Calculated properties

Calculations on MgRh2P2 (I4/mmm) with r²SCAN (remark: metallic, and in good metals electrons carry most of the heat) yield a Pugh's ductility index (B/G) of 3.09, a speed of longitudinal sound waves of 6.05 km/s, a shear wave velocity of 2.88 km/s, a mean sound speed of 3.23 km/s, a Debye temperature T_D of 392 K and a κ_L,min of 1.1 W m-1 K-1.
With r2SCAN+rVV10, we obtain for C10H10Cl2N2 (P-1, #2) a mean atomic volume of 10.6 Å³/atom. In the lab, it shows a volume of 11.38 Å³/atom (297 K, diffraction).
Calculations on SrZn4Sn3 (P4/mmm, #123) with r²SCAN yield a N(E_F) including spin-orbit coupling of 0.27 per eV per atom.
Calculations on Ca3V10O25 (P1, #1) with r2SCAN+U yield a ⟨V_Bader⟩(Ca) of 13.1 Å^3, a ⟨V_Bader⟩(V) of 6.9 Å^3 and a ⟨V_Bader⟩(O) of 14.3 Å^3.
Calculations on C18H16N2S2 (P-1, #2) with r2SCAN+rVV10 yield a mean atomic volume of 9.4 Å³/atom.
Calculations on La2Ni2O5 (C2/c, #15) with GW (G₀W₀@r2SCAN) yield a computed min. direct gap of 2.24 eV, a bandgap calculated with spin–orbit coupling (SOC) of 2.23 eV, a QP weight at the VBM of 0.66 and a renormalisation factor Z at the conduction-band minimum of 0.67.
Calculations on Y8Ge5As (I-4, #82) with r²SCAN yield a per-atom electron population of the occupied As(4s) states of 1.5, a centroid of the occupied As 4s PDOS (E_F = 0) of -11.42 eV, a per-atom electron population of the occupied As(4p) states of 3.9 and a centroid of the occupied As 4p PDOS (E_F = 0) of -3.43 eV.
Calculations on MgIn2Te4 (I-4, #82) with r2SCAN+rVV10 yield an occupied Te 5p band centre relative to the VBM of -1.88 eV.
With r2SCAN+rVV10, we obtain for C10H7Br5O2 (Cc) a formation enthalpy of -0.13 eV/atom.
Calculations on K2Zn2Si8O19 (C2, #5) with r²SCAN yield a Zn NQCC (absolute value) of 15.8 MHz and a Zn NQR frequency ν_NQR (highest line) of 4.45 MHz.
Calculations on Mg2BiS (R-3m, #166) with r²SCAN yield an imaginary part of the interband dielectric function at 0.5 eV of 1.1, an imaginary part of the interband dielectric function at 0.75 eV of 0.78, an imaginary part of the interband dielectric function at 1 eV of 0.64, an imaginary part of the interband dielectric function at 1.25 eV of 0.60, an imaginary part of the interband dielectric function at 1.5 eV of 3.5 and an imaginary part of the interband dielectric function at 2 eV of 8.1.
With r²SCAN, we obtain for Bi12O16F5 (P-1, #2) a hydrostatic bulk modulus of 45.5 GPa.
With r2SCAN+rVV10, we obtain for Cu5SeS2 (I4/mmm, #139) a bulk resistivity times mean free path along the axis where the product is largest of 57.5 ×10⁻¹⁶ Ω m².
Calculations on KLi2TiCl6 (P-1) with r2SCAN+U+rVV10 yield an average spin moment per Ti atom including induced moments of 1 μ_B.
With r2SCAN+U, we obtain for LiAc3V2O9 (C2, #5) a ⟨V_Bader⟩(Li) of 2.7 Å^3, a ⟨V_Bader⟩(Ac) of 19.8 Å^3, a ⟨V_Bader⟩(V) of 6.6 Å^3 and a ⟨V_Bader⟩(O) of 12.0 Å^3.
Calculations on the 193Ir nuclear gamma resonance (NGR) spectrum of LiTl2IrCl6 (P-3m1, #164) with r2SCAN+rVV10 yield a chemical isomer shift of Ir relative to iridium metal of -1.92 mm/s.
With r²SCAN, we obtain for K2Ga4O7 (P-31m) a hole effective mass in the ab plane of 2.1 m₀ and a hole eff. mass (c direction) of 6.8 m₀.
Calculations on YRh12B6 (R-3m, #166) with r²SCAN yield a per-atom electron population of the occupied Y(4d) states of 1.7, a centroid of the occupied Y 4d PDOS (E_F = 0) of -2.59 eV, a per-atom electron population of the occupied Rh(4d) states of 8.1, a centroid of the occupied Rh 4d PDOS (E_F = 0) of -3.21 eV, a per-atom electron population of the occupied B(2p) states of 2.4 and a centroid of the occupied B 2p PDOS (E_F = 0) of -4.53 eV.
Calculations on Nb2RuIr3 (Cmmm, #65) with r²SCAN yield a single-crystal elastic constant C11 of 464 GPa, a single-crystal elastic constant C12 of 225 GPa, a single-crystal elastic constant C13 of 221 GPa, a single-crystal elastic constant C22 of 467 GPa, a single-crystal elastic constant C23 of 196 GPa and a single-crystal elastic constant C33 of 505 GPa.
Calculations on CaMgPt2Al2 (P-3m1, #164) with r²SCAN yield an imaginary part of the interband dielectric function at 3 eV of 9.1 and an imaginary part of the interband dielectric function at 5 eV of 5.1.
Calculations on Ta2MnPt9 (P4/mmm) with r²SCAN yield a formation enthalpy of -0.69 eV/atom.
Calculations on LaTaNbGe2 (I-4m2, #119) with r²SCAN yield a ⟨V_Bader⟩(La) of 21.6 Å^3, a ⟨V_Bader⟩(Ta) of 19.1 Å^3, a ⟨V_Bader⟩(Nb) of 17.9 Å^3 and a ⟨V_Bader⟩(Ge) of 22.7 Å^3.
With HSE06, we obtain for C7H8ClNO2 (P21/c) a computed E_gap of 4.47 eV.
Calculations on Sr2MgZn3Sn4 (P-4m2) with r²SCAN yield a single-crystal elastic constant C11 of 78.7 GPa, a single-crystal elastic constant C12 of 43.2 GPa, a single-crystal elastic constant C13 of 26.6 GPa, a single-crystal elastic constant C33 of 105 GPa, a single-crystal elastic constant C44 of 31.8 GPa and a single-crystal elastic constant C66 of 25.3 GPa.
Calculations on C10H22N4O10 (C2, #5) with r2SCAN+rVV10 yield an effective mass of electrons along the crystallographic a axis of 4.2 m₀ and an effective electron mass in the b direction of 16 m₀.
Calculations on RbZn2MnCl8 (P-1) with r2SCAN+U+rVV10 yield a Zn NQCC (absolute value) of 13.8 MHz, a Zn NQR frequency ν_NQR (highest line) of 3.96 MHz, a main component V_zz of the EFG tensor at Mn of -3.87 ×10²¹ V/m², a quadrupole asymmetry parameter for manganese of 0.08, a Mn NQCC (absolute value) of 30.9 MHz and a Mn NQR frequency ν_NQR (highest line) of 9.25 MHz.
Calculations on Zr3NbN3 (Cmcm) with r²SCAN yield an average net Bader charge per Zr atom of 1.76 e, an average net Bader charge per Nb atom of 0.51 e and an average net Bader charge per N atom of -1.93 e.
Calculations on MoCrMn (Imma, #74) with r²SCAN yield an imaginary part of the interband dielectric function at 0.5 eV of 96, an imaginary part of the interband dielectric function at 0.75 eV of 59, an imaginary part of the interband dielectric function at 1 eV of 50, an imaginary part of the interband dielectric function at 1.25 eV of 42, an imaginary part of the interband dielectric function at 1.5 eV of 41 and an imaginary part of the interband dielectric function at 2 eV of 37.
Calculations on CaNiGe2Si (I4mm, #107) with r²SCAN yield a Ca-3d N(E_F) per eV per Ca atom of 0.14, a Ni-3d N(E_F) per eV per Ni atom of 0.35, a Ge-4s N(E_F) per eV per Ge atom of 0.055, a Ge-4p N(E_F) per eV per Ge atom of 0.26 and a Si-3p N(E_F) per eV per Si atom of 0.34.
With r2SCAN+U, we obtain for Ba3V4(PO4)6 (P21) a net magnetization of 0.19 T.
With r²SCAN, we obtain for Li2Ca3N6 (Pmma, #51) a shear modulus of elasticity of 42.0 GPa, an elastic modulus of 106 GPa, a Poisson ratio of 0.26, a ρ of 2.67 g/cm^3, a hydrostatic bulk modulus of 71.8 GPa and an elastic anisotropy index Aᵁ of 0.42.
With r2SCAN+rVV10, we obtain for K2UO2Br4 (C2/m, #12) an effective electron mass in the b direction of 49 m₀.